Calculated properties

| Crystal | Symmetry | experimental value | Method | Average volume per atom [Å^3/atom] |
|---|---|---|---|---|
| costibite cobalt antimony sulfide | Pmn21 | volume 17.15 Å³/atom (diffraction) | r²SCAN | 17.0 |
| RbNaMgP2O7 | Cmc21 | RbNaMgP2O7 (Pna21): volume 15.06 Å³/atom (298 K, diffraction) | r²SCAN | 15.4 |
| BaMn(SeO4)2 | R-3 | - | r2SCAN+U | 14.2 |
| Cs2LiPO4 | Cmc21 | - | r²SCAN | 17.7 |